Calculated properties

crystal  space group  system  expt.  functional  remark  result
CCl₃F₃Si  C2/m, No. 12  -  a = 11.644, b = 9.383, c = 6.227 Å (single crystal, single-crystal X-ray diffraction, on the paper's own axes)  HSE06+D3  -  lattice constant a 11.88 Å; lattice constant b 9.352 Å; lattice constant c 6.339 Å; density 1.921 g/cm³; mean distance to the nearest neighbour 1.669 Å; β of the conventional cell 92.19 °
Zr₆GaP₂ (zirconium gallium phosphide)  P6̄2m, No. 189  biaxial ε∥ = -1.5%, (0001) plane  -  LDA+SOC  -  density of states within about 0.2 eV of the Fermi level 0.476 states/eV per atom; energy relative to the unstrained cell 7.065 meV/atom; mean in-plane stress, positive in tension -4.105 GPa
intermetallic CoPt₃  Pm3̄m, No. 221  biaxial ε∥ = +1%, (110) plane  -  PBEsol+DMFT  -  largest lasting moment of a d shell in the paramagnet 1.694 μB; largest instantaneous moment of a d shell 1.949 μB; mass enhancement of the quasiparticles 3.512
CIN  Pmmn  -  -  rev-vdW-DF2  -  electron effective mass 1.37 electron masses
SnBiS (tin bismuth sulfide)  C2/m, No. 12  -  -  r²SCAN+rVV10  -  mean distance from the Sn site to its 2 nearest neighbours 2.435 Å
Ni2AuCuSn4  P-3m1  -  -  LDA  doubtful: it includes the strain energy of another functional's geometry  formation energy -0.3 eV per atom
intermetallic Cu₃NiAl₆  Amm2, No. 38  -  -  PET-OMat-S (machine-learned potential)  without LO-TO splitting  highest zone-center phonon 342 cm⁻¹
ordered Zr₀.₅Ti₀.₅O₂  R3̄m, No. 166  -  -  MACE-MPA-0 (machine-learned potential)  -  volume 10 Å³ per atom
TiMoN2  R-3m  -  -  GGA-PBEsol  -  density of states within about 0.2 eV of the Fermi level 0.537 states/eV per atom; mean Fermi velocity 5.441 10⁵ m/s
intermetallic IrCoCu₂Al₆  P3m1, No. 156  -  -  r²SCAN  -  density 6.163 g/cm³; mean distance to the nearest neighbour 2.426 Å; lattice constant a 4.114 Å; lattice constant c 9.930 Å; mean distance from the Ir site to its 11 nearest neighbours 2.608 Å
ordered InAs₀.₃₇₅Sb₀.₆₂₅  C222, No. 21  -1.6% strain applied along the [100] axis  -  r²SCAN  -  calculated band gap 0.0 eV
ordered Al₀.₅In₀.₅P₀.₅Sb₀.₅  Pm, No. 6  -  -  r²SCAN+rVV10  -  calculated band gap 0.5 eV
barium hexafluoroiridate(IV)  R3̄m, No. 166  -  -  SevenNet-0 (machine-learned potential)  -  lowest optical phonon at the zone centre (negative if imaginary) -54.00 cm⁻¹
Cu2ZnPbS4  Ama2  -  -  v2-sregTM  -  calculated band gap 0.0 eV
La5AuS8  I-4  -  -  GGA-PBEsol  -  volume 23 Å³ per atom
intermetallic Ir₂PtNi  P4/mmm, No. 123  -  -  vdW-DF2  -  density of states within about 0.2 eV of the Fermi level 1.271 states/eV per atom; mean Fermi velocity 3.649 10⁵ m/s
Mg₆Si₂NF  Fm3̄m, No. 225  -  -  BLYP  -  calculated band gap 0.0 eV
intermetallic CaYLi₂Pb₂  P3̄m1, No. 164  -  -  PET-OMat-S (machine-learned potential)  -  volume 25 Å³ per atom
C₂₀H₁₄S₂  P2₁/c, No. 14  at 1 GPa  -  HSE06+D3  -  lattice constant a 13.76 Å; lattice constant b 7.215 Å; lattice constant c 6.933 Å; density 1.555 g/cm³; mean distance to the nearest neighbour 1.201 Å; shortest distance from C to its first shell of neighbours 1.081 Å
Hf₅CrN₆ (hafnium chromium nitride)  C2/m, No. 12  -  -  HSEsol  not the ground state  magnetic moment 0.2 μB per atom
La₂PtAs₂ (lanthanum platinum arsenide)  P6₃/mmc, No. 194  -  -  GGA-PBEsol  -  calculated band gap 0.0 eV
Mg₅ZnSe₃Te₃  P3m1, No. 156  biaxial ε∥ = -0.75%, (112̄0) plane  -  PET-MAD-S 1.6 (machine-learned potential)  -  energy relative to the unstrained cell 0.721 meV/atom; mean in-plane stress, positive in tension -0.512 GPa
ordered Pb₂MgSe₂.₅Te₀.₅  P3̄m1, No. 164  +2.4% (112̄0) biaxial strain, out-of-plane dimension fixed  -  GGA-PBEsol  -  hole mass (harmonic mean over directions) 0.155 m_e; energy relative to the unstrained cell 11.44 meV/atom; mean in-plane stress, positive in tension 2.706 GPa
PbAl₂ZrO₆ (lead aluminum zirconium oxide)  P4/mmm, No. 123  -  -  GGA-PBEsol  -  calculated smallest direct gap 2.621 eV
CH₇N₃O₃  P2₁/c, No. 14  -  -  rVV10  -  volume 8 Å³ per atom
intermetallic Co₃Ni₂Cu  P3m1, No. 156  -  -  PET-OMat-S (machine-learned potential)  -  volume 11 Å³ per atom
intermetallic ScNbZr₆  P6̄m2, No. 187  -  -  BEEF-vdW  -  volume 23 Å³ per atom
intermetallic CoNi₅Cu₄  P4/mmm, No. 123  -2.4% strain applied along the [100] axis  -  CHGNet 0.3.0 (machine-learned potential)  -  energy relative to the unstrained cell 3.348 meV/atom; uniaxial stress, positive in tension -4.161 GPa
NiPt₃Te₄ (nickel platinum telluride)  Fmmm, No. 69  biaxial ε∥ = +2%, (001) plane  -  r²SCAN  -  density of states within about 0.2 eV of the Fermi level 0.132 states/eV per atom; energy relative to the unstrained cell 6.245 meV/atom; mean in-plane stress, positive in tension 1.960 GPa
LiSc₂CSn  P4/mmm, No. 123  -  -  HSE  doubtful: it includes the strain energy of another functional's geometry  formation energy -0.5 eV per atom
C₄H₁₂CuN₂O₄  P2₁/c, No. 14  at 1 GPa  -  r²SCAN  -  magnetic moment 0.0 μB per atom
AgTlS2  R-3m  -  -  RPA@r²SCAN  -  formation energy -0.2 eV per atom